Computed values

| compound | space group | system | method | remark | result | lab value |
|---|---|---|---|---|---|---|
| ordered Cd0.5Zn0.5S0.5Se0.5(11-20) surface | No. 156 | 4.1 Å film | HSE06@PBE | - | calculated VBM–CBM gap 3.43 eV | Cd0.5Zn0.5S0.5Se0.5 (wurtzite, P63mc): band gap = 2.45 eV (film, 300 K, optical transmission) |
| ilmenite nickel titanate | - | - | r²SCAN+rVV10 | - | maximum spin magnetic moment on a single atom 1.623 Bohr magnetons | ordered moment = 2.3 μB (for Ni, neutron diffraction) |
| cuprous oxide (Cu2O) | No. 224 | V_Cu× defect, 24-atom cell | PBEsol | - | average nearest-neighbor outward relaxation at the defect site -0.204 Å; maximum host-atom displacement 0.204 Å | - |
| eta-AuSn4 | Ccce | (110) surface, 11.6 Å film | PBE | - | average nearest-neighbor distance ⟨dNN⟩ 2.847 Å; vertical distance between the film's topmost and bottommost nuclei 10.58 Å; minimum distance between any two atoms 2.791 Å | - |
| ordered MoS0.5Te1.5 | No. 156 | Sb_Te defect (site 3 of 3), 8.33% Sb | LDA | doubtful | net spin magnetization integrated over the cell 0.342 Bohr magnetons; maximum spin magnetic moment on a single atom 0.049 Bohr magnetons | - |
| KI | Pm-3m | (110) surface, 6.1 Å film | HSEsol | - | ionisation energy 5.83 eV | KI (Fm-3m): ionisation energy = 7.19 eV (photoelectric threshold) |
| zincblende cadmium telluride(110) surface | No. 216 | 7.0 Å film | PW91 | doubtful: it includes the strain energy of another functional's geometry | E_surf 0.22 J m⁻² | - |
| C54 titanium disilicide | - | Ga_Si defect, 6.25% Ga | PBEsol | - | D(E) averaged from about 0.4 eV below to about 0.4 eV above EF 0.395 states/eV per atom | - |
| monoclinic CoGe | C2/m | (100) surface, 16.9 Å film | r2SCAN | - | D(E) averaged from about 0.2 eV below to about 0.2 eV above EF 0.569 states/eV per atom | - |
| ordered Hf0.8Zr0.2N | No. 71 | - | LAK | - | D(E) averaged from about 0.4 eV below to about 0.4 eV above EF 0.285 states/eV per atom | - |
| Ti6Si6C11As | No. 8 | close pair | PBEsol | - | d_min(As–As) 3.164 Å | - |
| ordered Hf0.5Zr0.5SeTe | No. 6 | sheet, 1 layer | PBEsol | doubtful: the k-mesh, or the interpolation on it, may be too coarse | D(E) averaged from about 0.2 eV below to about 0.2 eV above EF 0.202 states/eV per atom | - |
| YScN2 | - | (110) film, about 10 Å thick ({100} on the underlying cubic axes) | revTPSS | - | electron affinity (EA) 2.97 eV | - |
| WGeSi | - | (010) film, about 8 Å thick ({001} on the underlying tetragonal axes), with Pd for the outermost Ge | PBE | - | E_vac − EF 4.37 eV | - |
| Zr2Zn | - | (100) film, about 8 Å thick, with Cu for the outermost Zn | WC | - | D(E) averaged from about 0.2 eV below to about 0.2 eV above EF 1.190 states/eV per atom | - |
| InAlO2 | P63/mmc | neutral In vacancy, 32-atom cell | PBEsol | - | average nearest-neighbor outward relaxation at the defect site 0.005 Å; maximum host-atom displacement 0.041 Å | - |